Simulation summary

HSEsol gives Mg<sub>5</sub>Sn<sub>3</sub> [P4/mmm] a density of states within about 0.2 eV of the Fermi level of 0.351 states/eV per atom.

WC predicts that MnAu<sub>2</sub>Ag<sub>6</sub> [P-1] (uniaxially strained by +2% along [100]) has a magnetic moment of 0.47 μB per atom.

HSE06 gives Cu<sub>2</sub>CdSiSe<sub>4</sub> [I-42m] (using the Cu<sub>2</sub>CdGeSe<sub>4</sub> cell parameters) a calculated smallest direct gap of 1.437 eV and a median energy of the optical transitions of 5.484 eV.

PBEsol gives D03 Mn<sub>3</sub>Ga (+1% (111) biaxial strain) an energy relative to the unstrained cell of 2.413 meV/atom and a mean in-plane stress, positive in tension of 3.551 GPa.

LDA gives WTiS<sub>2</sub>Se<sub>2</sub> [P-6m2] a volume of 18.5 Å³ per atom.

SCAN+rVV10 gives rhombohedral barium bismuthate [R-3] (uniaxially strained by -2% along [0001]) a volume of 16.3 Å³ per atom. In experiments on unstrained BaBiO3 (R-3), the volume is 16.52 Å³/atom (diffraction).

PBEsol predicts that Mn<sub>13</sub>Fe<sub>3</sub> [Amm2] (+2.4% biaxial strain in (100), no Poisson relaxation) (remark: doubtful) has a density of states within about 0.4 eV of the Fermi level of 1.212 states/eV per atom, a spin polarisation near the Fermi level of -9.26 %, a largest spin moment on one atom of 1.751 μB, an energy relative to the unstrained cell of 15.62 meV/atom and a mean in-plane stress, positive in tension of 9.183 GPa.

rVV10 predicts that C<sub>6</sub>H<sub>4</sub>F<sub>8</sub>N<sub>2</sub>O<sub>6</sub> [P-1] has a volume of 10.5 Å³ per atom. In experiments on C6H4F8N2O6 (P-1), the volume is 11.69 Å³/atom (293 K, diffraction).

HSE06+D3 gives C10H10O2S2 [C2/c] (+0.75% biaxial strain in the (010) plane) a volume of 10.6 Å³ per atom. Measurements on unstrained C10H10O2S2 (C2/c) find a volume of 10.54 Å³/atom (153 K, diffraction).

HSE06+D3 predicts that Sn2PtS3Se3 [P3m1] (+1.6% biaxial strain in the (0001) plane, other dimensions held) has a mean distance to the nearest neighbour of 2.565 Å, a shortest distance from Se to its first shell of neighbours of 2.493 Å and a longest distance from Se to its first shell of neighbours of 2.680 Å.

LDA gives Cu<sub>2</sub>SnS<sub>2</sub>Se [Cmc2<sub>1</sub>] a volume of 20.3 Å³ per atom.

SevenNet-l3i5 (machine-learned potential) predicts that In3Al2As2Sb3 [R3m] has a volume of 30.9 Å³ per atom.

EAM (force field) gives MoPt5Cu4 [P4/mmm] (+2% biaxial strain in the (001) plane) an energy relative to the unstrained cell of 3.696 meV/atom and a mean in-plane stress, positive in tension of 2.149 GPa.

PBEsol+DMFT predicts that Fe3IrSi4 [R3] has a largest lasting moment of a d shell in the paramagnet of 0.450 μB, a largest instantaneous moment of a d shell of 1.653 μB and a mass enhancement of the quasiparticles of 1.637.

r²SCAN predicts that LuCuZnAs<sub>2</sub> [P3m1] has a calculated smallest direct gap of 0.883 eV.

r2SCAN+rVV10 gives YTaPb [P4/nmm] a density of states within about 0.2 eV of the Fermi level of 0.848 states/eV per atom.